Computed values

Crystal  Symmetry  System  Functional  Remark  Result  experimental value
AuZn2  Pnma, #62  -  r2SCAN  -  density 11.72 g/cm3; energy relative to competing phases -2 meV/atom; E_coh 2.32 eV per atom; N(E_F) 0.25 per eV per atom  -
K2PrSbS4  P21  -  r2SCAN+rVV10  4f moments left out  net magnetization 0.00 μB per atom  -
half-Heusler HfCoSb  F-43m, #216  temperature: 300  r2SCAN  -  r2SCAN BTE lattice thermal conductivity along c at 300 K 22.25 W/m·K  thermal conductivity = 12 W/(m K) (polycrystal, 300 K, measured total)
ScAlO3  P6_3/mmc, #194  -  DD-RSH-CAM  -  theoretical energy by which the lowest direct gap exceeds the band gap with the DD-RSH-CAM functional 0.15 eV  -
MgZnAsBr  P-3m1, #164  temperature: 900, bands: hse06, carriers: electrons, doping: 19  AMSET without the carriers' screening of phonons (r2SCAN's bands fitted to HSE06's, with spin-orbit coupling)  -  AMSET electron drift mobility at T = 900 K 11 cm²/(V s); μ_e (AMSET, 900 K, second-best axis) 16 cm²/(V s); fraction of electron scattering due to polar phonons in the pure crystal at 900 K 90 %; intrinsic electron–polar-phonon scattering rate at 900 K 313.7 per ps; μ_e (n = 10¹⁹ cm⁻³, 900 K, AMSET) 11 cm²/(V s); electrical conductivity at an electron concentration of 10¹⁹ cm⁻³ and 900 K (AMSET) 17 S/cm  -
chalcopyrite BeSiN2  -  temperature: 300, grain: 20, mass of: Be, mass: 28.1  Boltzmann equation in r2SCAN, with Be's mass set to 28.1  -  directionally averaged κ_L at 300 K from the r2SCAN phonon BTE with one element's mass altered 99.86 W/m·K; r2SCAN Boltzmann-transport lattice thermal conductivity κ_l along the best-conducting direction at 300 K after mass substitution on one element 111.75 W/m·K; smallest principal component of the lattice thermal conductivity tensor at 300 K from the Boltzmann transport equation with r²SCAN and a modified mass for one element 93.92 W/m·K; ratio of maximum to minimum directional lattice thermal conductivity at 300 K from the Boltzmann transport equation with r2SCAN and an altered atomic mass for one element 1.19; direction-averaged κ_L at 300 K without isotope scattering (r2SCAN phonon BTE, modified atomic mass for one element) 100.70 W/m·K; mean relative phonon linewidth at 300 K (BTE, r2SCAN, one element's mass changed) 0.38 %  -
NaLiCa4Sb2O2  Pmm2, #25  (012) slab  r2SCAN+rVV10  may be polar  surface energy 0.90 J/m^2  -
Cu2Ti2SnO8  C2/m, #12  -  derived from displacements and Berry phases for the dielectric response (r2SCAN+U)  -  lowest polar phonon frequency 90 cm^-1  -